CoNiAl2 (P4/mmm)
functional: GGA-PBEsol
density of states within about 0.2 eV of the Fermi level: 0.634 states/eV per atom
mean Fermi velocity: 3.777 10⁵ m/s
spin polarisation near the Fermi level: -6.27 %
largest spin moment on one atom: 0.379 μB

ZrTi3MoN5 (R3m)
functional: GGA-PBEsol
energy of formation: -1.6 eV per atom

FeNiO<sub>2</sub> (C2/m, #12), -1% biaxial strain in the (100) plane
functional: GGA-PBE
calculated band gap: 0.0 eV

Ba2TiTaO6 (P4/mmm), +2% biaxial strain in the (100) plane, other dimensions held
functional: GGA-PBE
density of states within about 0.2 eV of the Fermi level: 0.264 states/eV per atom
energy relative to the unstrained cell: 11.89 meV/atom
mean in-plane stress, positive in tension: 6.832 GPa

Zr<sub>3</sub>Si<sub>3</sub>N<sub>8</sub> (R3, #146)
functional: GGA-PBEsol
volume: 12 Å³ per atom

Co3Ni5B4 (Amm2), -3% biaxial strain in the (001) plane
functional: rSCAN
net moment: 0.4 μB per atom

In<sub>4</sub>Ga<sub>3</sub>As<sub>3</sub>Sb<sub>4</sub> (Cm, #8), at 4.5 GPa
functional: r²SCAN
volume: 27 Å³ per atom

anti-CdCl2-type Cs<sub>2</sub>O, -1% biaxial strain in the (0001) plane
functional: LDA
calculated smallest direct gap: 1.402 eV
measured: unstrained Cs2O (R-3m): smallest direct gap = 2.2 eV (powder, 4.2 K, optical absorption)

KW<sub>2</sub>Se<sub>4</sub> (Fd-3m, #227), at 3 GPa
functional: PET-OMAD-S (machine-learned potential)
volume: 24 Å³ per atom

MnP-type PtSi
functional: AM05
density of states within about 0.2 eV of the Fermi level: 0.232 states/eV per atom

Ag3Cu2NiSn2 (Amm2), -0.75% biaxial strain in the (010) plane
functional: optB88-vdW
volume: 17 Å³ per atom

Li<sub>5</sub>PS<sub>4</sub>Cl<sub>2</sub> (Amm2, #38), +1.5% uniaxial strain along [010], other dimensions held
functional: TPSS
mean electron mass: 1.24 electron masses